Calculated properties

DFT-PBE predicts that SmCoSn2 (Cmcm) has an average volume per atom of 22.3 Å3/atom.

DFT-PBE gives K4ZnP2 (R-3m) (biaxial ε∥ = -0.5%, (0001) plane) an E_strained − E_unstrained of 0.201 meV per atom and a mean biaxial stress (tension positive) of -0.249 GPa.

PET-MAD-S 1.6+D3(BJ) (machine-learned potential) gives InGaSe2 (P63mc) a heat of formation of -0.65 eV atom⁻¹.

DFT-r2SCAN predicts that hexagonal yttrium monoaluminate has an average volume per atom of 11.7 Å3/atom. Measurements on YAlO3 (P63/mmc) find a volume of 12.34 Å³/atom (diffraction).